Crystal & Space group & Case & measured & Method & Remark & Highest zone-center phonon frequency [cm-1] \\
\hline
CoRhAl$_3$ & P3m1, no. 156 & - & - & DFT-PBEsol & without LO-TO splitting & 384 \\
NiAs-type NiSb & - & ε_[0001] = -3%, uniaxial & - & DFT-PBEsol & without LO-TO splitting & 299 \\
NaI & Fm-3m & - & NaI (Fm-3m): highest zone-centre phonon = 115 cm⁻¹ (film, far-infrared transmission) & PET-OMAD-S (machine-learned potential) & without LO-TO splitting & 113 \\
3R-CuGaO$_2$ & - & -1.2% biaxial strain parallel to (0001) & unstrained CuGaO2 (rhombohedral delafossite, R-3m): highest zone-centre phonon = 729 cm⁻¹ (Raman spectroscopy) & DFT-PBEsol & without LO-TO splitting & 711 \\
fluorite CaF$_2$ & - & ε_[001] = +1.5%, uniaxial & unstrained CaF2 (fluorite, Fm-3m): highest zone-centre phonon = 320 cm⁻¹ (Raman spectroscopy) & DFT-PBEsol & without LO-TO splitting & 321 \\
LiF & - & - & highest zone-centre phonon = 305.2 cm⁻¹ & DFT (LDA) & without LO-TO splitting & 344 \\
alpha-Zr & - & P = 2 GPa & - & optB86b-vdW & without LO-TO splitting & 170 \\
AgNi$_2$Sn & Fm-3m, no. 225 & - & - & DFT-PBEsol & without LO-TO splitting & 211 \\